Computed values

PBE+D3(BJ) run on antimony telluride (Sb2Te3) in Pnma, +2% biaxial strain in the (100) plane finished: volume = 32 Å³ per atom; vs measured: unstrained Sb2Te3 (R-3m): volume 31.97 Å³/atom (302 K, diffraction)